crystal	symmetry	system	theory	result	lab value
Sn3GeSi8	Cm, No. 8	+2% uniaxial strain along [010]	DFT (PBEsol)	cell parameter a 14.94 Å; b 4.112 Å; c-axis lattice parameter 9.635 Å; calculated density 3.816 g/cm3; average nearest-neighbor distance 2.426 Å; shortest Sn–neighbor distance in the first coordination shell 2.547 Å	-
hcp Mg	-	-	DFT (PBE)	cell parameter a 3.202 Å; c-axis lattice parameter 5.168 Å; calculated density 1.759 g/cm3; average nearest-neighbor distance 3.177 Å; shortest Mg–neighbor distance in the first coordination shell 3.177 Å; maximum distance from Mg to its first-shell neighbors 3.202 Å	a = 3.2, c = 5.2 Å (hexagonal, 293 K), density 1.74 g/cm³ (hex)
BaLuMn4O7	Cc, No. 9	-	PBE+U	cell parameter a 6.346 Å; b 11.31 Å; c-axis lattice parameter 10.51 Å; conventional unit cell angle β 92.10 °	-
In3GaN3As	P3m1, No. 156	-	DFT (PBEsol)	cell parameter a 3.570 Å; c-axis lattice parameter 12.30 Å; calculated density 6.496 g/cm3; average nearest-neighbor distance 2.186 Å; shortest N–neighbor distance in the first coordination shell 2.112 Å; maximum distance from N to its first-shell neighbors 2.203 Å	-
IrRu3	Cmmm, No. 65	at 4 GPa	r2SCAN meta-GGA	cell parameter a 2.708 Å; b 4.579 Å; c-axis lattice parameter 9.161 Å; calculated density 14.48 g/cm3; average nearest-neighbor distance 2.645 Å; average Ru-site bond length (14 nearest neighbors) 2.829 Å	-
monoclinic NbTe2	C2/m	at 3 GPa	PBE+D3(BJ)	cell parameter a 14.09 Å; b 3.560 Å; c-axis lattice parameter 9.024 Å; calculated density 8.090 g/cm3; average nearest-neighbor distance 2.725 Å; shortest Te–neighbor distance in the first coordination shell 2.663 Å	NbTe2 (distorted 1T (1T') monoclinic, C2/m): a = 19.39, b = 3.642, c = 9.375 Å (300 K, X-ray diffraction, on the paper's own axes); NbTe2 (monoclinic, distorted octahedral, C2/m) at ambient pressure: density 7.37 g/cm³
Sc3RhCo2Sn3	P-62m	-	DFT (PBE)	cell parameter a 7.394 Å; c-axis lattice parameter 3.473 Å	-
Mn3Tl2Te6O18	P-1, No. 2	-	PBE+U	cell parameter a 5.400 Å; b 10.06 Å; c-axis lattice parameter 10.08 Å	-
CaCu2VF8	I-4, No. 82	-	PBE+U	cell parameter a 5.294 Å; c-axis lattice parameter 10.54 Å	-
AlB7N8	Imm2, No. 44	-	r2SCAN+D3(BJ)	cell parameter a 2.569 Å; b 26.62 Å; c-axis lattice parameter 4.516 Å; calculated density 2.309 g/cm3; average nearest-neighbor distance 1.472 Å	-
MoWSe4	P-3m1, No. 164	-	rev-vdW-DF2	cell parameter a 3.302 Å; c-axis lattice parameter 26.19 Å; calculated density 7.998 g/cm3; average nearest-neighbor distance 2.540 Å	-
SnGeTe2	Cm, No. 8	-1% biaxial strain in the (100) plane	DFT-LDA	cell parameter a 7.485 Å; b 4.233 Å; c-axis lattice parameter 7.409 Å; calculated density 6.688 g/cm3; average nearest-neighbor distance 2.887 Å; maximum distance from Te to its first-shell neighbors 3.212 Å	-